{"compound": "Pd3NiSi2Ge2", "space_group": "Pm", "method": "PET-OMat-S (machine-learned potential)", "volume [Å³/atom]": 15.1}
{"compound": "SrGa2Te4", "space_group": "Cccm", "method": "r2SCAN", "volume [Å³/atom]": 33.8, "experiment": "volume 32.54 Å³/atom (diffraction)"}
{"compound": "BaZn2AlGe", "space_group": "I4mm", "method": "MACE-MPA-0 (machine-learned potential)", "volume [Å³/atom]": 22.6}
{"compound": "ZnSnF6", "space_group": "R-3", "method": "PBEsol", "volume [Å³/atom]": 13.7, "experiment": "volume 13.55 Å³/atom (diffraction)"}
{"compound": "BeHg3S2Te2", "space_group": "Cm", "method": "r2SCAN+D3(BJ)", "volume [Å³/atom]": 26.8}
{"compound": "Ta5Ru6Ni", "space_group": "Immm", "method": "r2SCAN", "volume [Å³/atom]": 15.2}
{"compound": "CdSn5Se6", "space_group": "C2/m", "method": "PET-OMat-S (machine-learned potential)", "volume [Å³/atom]": 27.3}
{"compound": "Pd3Ge", "space_group": "Pnma", "method": "r2SCAN", "volume [Å³/atom]": 15.2}
{"compound": "Ti4Pd2Si3Ge", "space_group": "Amm2", "method": "PBEsol", "volume [Å³/atom]": 14.7}
{"compound": "TiNiCuAl", "space_group": "Imm2", "method": "BEEF-vdW", "volume [Å³/atom]": 13.3}
{"compound": "LaZrCu", "space_group": "Cmcm", "method": "PBEsol", "volume [Å³/atom]": 22.3}
{"compound": "CaThI6", "space_group": "C2/m", "method": "rVV10", "volume [Å³/atom]": 43.9}
{"compound": "rhombohedral LaGaO3", "space_group": "R-3c", "method": "r2SCAN+D3(BJ)-ATM", "volume [Å³/atom]": 11.7, "experiment": "volume 11.91 Å³/atom (diffraction)"}
{"compound": "MgAgInSe3", "space_group": "Cm", "method": "PET-OMat-S+D3(BJ) (machine-learned potential)", "volume [Å³/atom]": 27.1}
{"compound": "Rh2Co5RuNi4", "space_group": "Cm", "method": "PBEsol", "remark": "doubtful: it relaxed to a cell whose proportions differ from the given one's by over 8%", "volume [Å³/atom]": 11.3}
{"compound": "WSnS2Te2", "space_group": "Cm", "method": "rVV10", "volume [Å³/atom]": 26.5}
{"compound": "Pb3SeTe2", "space_group": "C2/c", "method": "r2SCAN", "volume [Å³/atom]": 33.1}
{"compound": "La4SnPbGe4", "space_group": "P4/m", "method": "r2SCAN", "volume [Å³/atom]": 26.9}
{"compound": "Ta2O5", "space_group": "Pbam", "method": "BLYP", "volume [Å³/atom]": 18.0, "experiment": "Ta2O5 (Pmmm): volume 12.73 Å³/atom (diffraction)"}
{"compound": "Ag4Cd2SnGeS8", "space_group": "Pm", "method": "HSE06", "volume [Å³/atom]": 24.0}
{"compound": "MgPb3SnS5", "space_group": "R3m", "method": "PBEsol", "volume [Å³/atom]": 23.7}
{"compound": "CaY2O4", "space_group": "Fd-3m", "method": "OFR2", "volume [Å³/atom]": 15.5}
{"compound": "Ca2Ta2Ni11Pd", "space_group": "I4/mmm", "method": "r2SCAN", "volume [Å³/atom]": 13.2}
{"compound": "ScMo2Al4", "space_group": "I4/mmm", "method": "MACE-MPA-0 (machine-learned potential)", "volume [Å³/atom]": 16.8}
{"compound": "TaW2Co12", "space_group": "I4/m", "method": "PET-OMat-S (machine-learned potential)", "volume [Å³/atom]": 11.7}
{"compound": "Rh3In", "space_group": "Pmmn", "method": "r2SCAN+D3(BJ)", "volume [Å³/atom]": 14.9}
{"compound": "Zr4SiC2", "space_group": "Cmcm", "method": "vdW-DF3-opt2", "volume [Å³/atom]": 16.0}
{"compound": "In4GeSb2S", "space_group": "Fmm2", "method": "r2SCAN+D3(BJ)-ATM", "volume [Å³/atom]": 31.1}
{"compound": "CePd2In", "space_group": "P63/mmc", "method": "PET-OMat-S (machine-learned potential)", "volume [Å³/atom]": 21.4, "experiment": "volume 21.32 Å³/atom (diffraction)"}
{"compound": "Sc2MnGaC", "space_group": "C2/m", "method": "PET-OMat-S (machine-learned potential)", "volume [Å³/atom]": 15.3}
{"compound": "Hf2O", "space_group": "Pnnm", "method": "MACE-MPA-0 (machine-learned potential)", "volume [Å³/atom]": 15.2}
{"compound": "Fe2Ir4Pt3", "space_group": "C2/m", "method": "HSE06", "remark": "not the ground state; doubtful", "volume [Å³/atom]": 14.2}